{"formula": "In2Mg", "sg": "I4/mmm", "xc": "DFT-PBEsol", "lattice parameter along the a axis [angstrom]": 3.280, "unit-cell edge length c [angstrom]": 12.98}
{"formula": "CuPtSrZn", "sg": "R3m", "xc": "DFT-r2SCAN", "lattice parameter along the a axis [angstrom]": 4.338, "unit-cell edge length c [angstrom]": 15.79}
{"formula": "CoFeGaNi", "sg": "I-4m2", "case": "Ru atom occupying a Co lattice site, on 1 of 8 sublattice sites", "xc": "DFT-PBEsol", "lattice parameter along the a axis [angstrom]": 3.725, "unit-cell edge length c [angstrom]": 6.559, "mean dopant–neighbour distance over the 12 closest atoms [angstrom]": 2.570, "relative change in mean atomic volume [%]": 1.268}
{"formula": "Ag2Au10Ca", "sg": "P-1", "xc": "DFT-r2SCAN", "lattice parameter along the a axis [angstrom]": 5.625, "unit-cell parameter b [angstrom]": 7.127, "unit-cell edge length c [angstrom]": 7.282}
{"formula": "AsGa4InSb4", "sg": "Cm", "xc": "DFT-HSE06", "lattice parameter along the a axis [angstrom]": 14.34, "unit-cell parameter b [angstrom]": 4.336, "unit-cell edge length c [angstrom]": 10.62, "crystal density [g/cm^3]": 5.519, "mean NN distance [angstrom]": 2.604, "∠(a, c) of the conventional cell [°]": 119.5}
{"formula": "Ca20InHg11", "sg": "Cmm2", "xc": "DFT-r2SCAN", "lattice parameter along the a axis [angstrom]": 11.54, "unit-cell parameter b [angstrom]": 15.05, "unit-cell edge length c [angstrom]": 11.40}
{"formula": "CaAg2Cu9", "sg": "C2/m", "xc": "DFT-r2SCAN", "lattice parameter along the a axis [angstrom]": 8.572, "unit-cell parameter b [angstrom]": 4.949, "unit-cell edge length c [angstrom]": 8.425}
{"formula": "Mn4N", "sg": "Pm-3m", "case": "Bi atom occupying a Mn lattice site (12-fold site), dopant: Bi, 6.25%", "xc": "DFT-PBEsol", "remark": "doubtful", "lattice parameter along the a axis [angstrom]": 3.729, "mean dopant–neighbour distance over the 12 closest atoms [angstrom]": 2.767, "relative change in mean atomic volume [%]": 3.613}
{"formula": "Bi4GeTe7", "sg": "P-3m1", "case": "Ir atom occupying a Bi lattice site (site 2 of 2), on 1 of 12 sublattice sites", "xc": "r²SCAN+rVV10", "lattice parameter along the a axis [angstrom]": 4.330, "unit-cell edge length c [angstrom]": 24.09, "mean dopant–neighbour distance over the 6 closest atoms [angstrom]": 2.716, "relative change in mean atomic volume [%]": -2.101}
{"formula": "AlGa5P4Sb2", "sg": "Pmm2", "xc": "DFT-r2SCAN", "lattice parameter along the a axis [angstrom]": 4.015, "unit-cell parameter b [angstrom]": 12.05, "unit-cell edge length c [angstrom]": 5.680}
{"formula": "LiNbO2", "sg": "P6_3/mmc", "case": "vanadium atom occupying a Nb lattice site, on 1 of 8 sublattice sites", "xc": "DFT-r2SCAN", "lattice parameter along the a axis [angstrom]": 2.883, "unit-cell edge length c [angstrom]": 10.39, "mean dopant–neighbour distance over the 6 closest atoms [angstrom]": 2.080, "relative change in mean atomic volume [%]": -1.740}
{"formula": "CoCuMo3Nb3", "sg": "R3", "xc": "DFT-r2SCAN", "lattice parameter along the a axis [angstrom]": 7.036, "unit-cell edge length c [angstrom]": 8.645}
{"formula": "Co5NiRh2", "sg": "R3m", "xc": "DFT-PBEsol", "lattice parameter along the a axis [angstrom]": 2.547, "unit-cell edge length c [angstrom]": 48.89, "crystal density [g/cm^3]": 10.14, "mean NN distance [angstrom]": 2.459, "minimum atomic pair distance r_min [angstrom]": 2.419}
{"formula": "CrFeSb4", "sg": "P2/m", "xc": "DFT-r2SCAN", "lattice parameter along the a axis [angstrom]": 5.898, "unit-cell parameter b [angstrom]": 3.337, "unit-cell edge length c [angstrom]": 6.751, "crystal density [g/cm^3]": 7.435, "mean NN distance [angstrom]": 2.605, "∠(a, c) of the conventional cell [°]": 90.38}
{"formula": "Co3Mn2Ni3Pt4", "sg": "P2/m", "case": "Ga atom occupying a Pt lattice site (site 3 of 3), on 1 of 16 sublattice sites", "xc": "DFT-PBEsol", "lattice parameter along the a axis [angstrom]": 5.232, "unit-cell parameter b [angstrom]": 2.650, "unit-cell edge length c [angstrom]": 11.02, "mean dopant–neighbour distance over the 12 closest atoms [angstrom]": 2.594, "relative change in mean atomic volume [%]": -0.515}
{"formula": "PPd4Sb3Sr2", "sg": "P-4m2", "case": "Te atom occupying a P lattice site, on 1 of 4 sublattice sites", "xc": "DFT-r2SCAN", "lattice parameter along the a axis [angstrom]": 4.649, "unit-cell edge length c [angstrom]": 10.47, "mean dopant–neighbour distance over the 4 closest atoms [angstrom]": 2.823, "relative change in mean atomic volume [%]": 1.655}
{"formula": "Au", "sg": "Im-3m", "case": "Co substituting for Au, 6.25% Co", "xc": "DFT-r2SCAN", "lattice parameter along the a axis [angstrom]": 3.260, "mean dopant–neighbour distance over the 8 closest atoms [angstrom]": 2.756, "relative change in mean atomic volume [%]": -1.762}
{"formula": "ordered AlP0.5As0.5", "sg": "P-6m2", "case": "Ge atom occupying an As lattice site, on 1 of 9 sublattice sites", "xc": "DFT-r2SCAN", "lattice parameter along the a axis [angstrom]": 3.653, "unit-cell edge length c [angstrom]": 5.902, "mean dopant–neighbour distance over the 6 closest atoms [angstrom]": 2.626, "relative change in mean atomic volume [%]": 0.286}
{"formula": "B20 CoSi", "sg": "P2_13", "case": "Mn atom occupying a Si lattice site, on 1 of 16 sublattice sites", "xc": "DFT-r2SCAN", "lattice parameter along the a axis [angstrom]": 4.406, "mean dopant–neighbour distance over the 13 closest atoms [angstrom]": 2.562, "relative change in mean atomic volume [%]": 1.599}
{"formula": "Mo2S8WZr", "sg": "P-6m2", "case": "As atom occupying a S lattice site (site 1 of 4), on 1 of 24 sublattice sites", "xc": "r²SCAN+D3(BJ)", "lattice parameter along the a axis [angstrom]": 3.271, "unit-cell edge length c [angstrom]": 24.56, "mean dopant–neighbour distance over the 3 closest atoms [angstrom]": 2.533, "relative change in mean atomic volume [%]": 0.282}
{"formula": "Sr5Au4Ge", "sg": "P4/mmm", "xc": "DFT-r2SCAN", "lattice parameter along the a axis [angstrom]": 3.796, "unit-cell edge length c [angstrom]": 19.27, "crystal density [g/cm^3]": 7.767, "mean NN distance [angstrom]": 3.287, "minimum atomic pair distance r_min [angstrom]": 3.276}
{"formula": "Ge2LaLi", "sg": "Pnma", "xc": "DFT-r2SCAN", "lattice parameter along the a axis [angstrom]": 7.910, "unit-cell parameter b [angstrom]": 4.013, "unit-cell edge length c [angstrom]": 10.91, "crystal density [g/cm^3]": 5.584, "mean NN distance [angstrom]": 2.708, "minimum atomic pair distance r_min [angstrom]": 2.532, "experiment": "a = 7.841, b = 4.006, c = 10.876 Å (200 K, diffraction, on the paper's own axes)"}
{"formula": "Mn2Te4Zn", "sg": "I4_1/amd", "case": "Al atom occupying a Zn lattice site, on 1 of 4 sublattice sites", "xc": "DFT-r2SCAN", "lattice parameter along the a axis [angstrom]": 8.153, "unit-cell edge length c [angstrom]": 11.65, "mean dopant–neighbour distance over the 4 closest atoms [angstrom]": 2.638, "relative change in mean atomic volume [%]": 0.928}
{"formula": "t-Na3S4Sb", "xc": "DFT-HSE06", "lattice parameter along the a axis [angstrom]": 7.173, "unit-cell edge length c [angstrom]": 7.357, "crystal density [g/cm^3]": 2.798, "mean NN distance [angstrom]": 2.562, "minimum atomic pair distance r_min [angstrom]": 2.334, "experiment": "a = 7.165, c = 7.29 Å (diffraction)"}
{"formula": "Al5GaP6", "sg": "P31m", "xc": "DFT-r2SCAN", "lattice parameter along the a axis [angstrom]": 6.690, "unit-cell edge length c [angstrom]": 6.353}
{"formula": "AuGaSnZr", "sg": "Pmmm", "case": "Al atom occupying a Ga lattice site, on 1 of 8 sublattice sites", "xc": "DFT-r2SCAN", "lattice parameter along the a axis [angstrom]": 4.059, "unit-cell parameter b [angstrom]": 4.269, "unit-cell edge length c [angstrom]": 4.453, "mean dopant–neighbour distance over the 12 closest atoms [angstrom]": 2.979, "relative change in mean atomic volume [%]": 0.032}
{"formula": "GeIn3Sr2Zn4", "sg": "C222", "xc": "DFT-r2SCAN", "lattice parameter along the a axis [angstrom]": 6.360, "unit-cell parameter b [angstrom]": 6.370, "unit-cell edge length c [angstrom]": 11.41}
{"formula": "KAg2FeV2O8", "sg": "P-3", "xc": "DFT-r2SCAN", "remark": "not the ground state", "lattice parameter along the a axis [angstrom]": 5.464, "unit-cell edge length c [angstrom]": 7.281, "experiment": "a = 5.49, c = 7.243 Å (293 K, powder X-ray diffraction)"}
{"formula": "Cl6OSr4", "sg": "P6_3mc", "xc": "DFT-HSE06", "lattice parameter along the a axis [angstrom]": 9.510, "unit-cell edge length c [angstrom]": 7.262, "experiment": "a = 9.451, c = 7.204 Å (293 K, diffraction)"}
{"formula": "Mo3Te8V", "sg": "Imm2", "xc": "rVV10", "lattice parameter along the a axis [angstrom]": 3.608, "unit-cell parameter b [angstrom]": 28.03, "unit-cell edge length c [angstrom]": 6.275}
{"formula": "MgZn2S2Se", "sg": "P3m1", "xc": "DFT-r2SCAN", "lattice parameter along the a axis [angstrom]": 3.932, "unit-cell edge length c [angstrom]": 19.41}
{"formula": "CoK2S2", "sg": "Ibam", "xc": "DFT-HSE06", "remark": "not the ground state", "lattice parameter along the a axis [angstrom]": 6.777, "unit-cell parameter b [angstrom]": 12.64, "unit-cell edge length c [angstrom]": 6.187}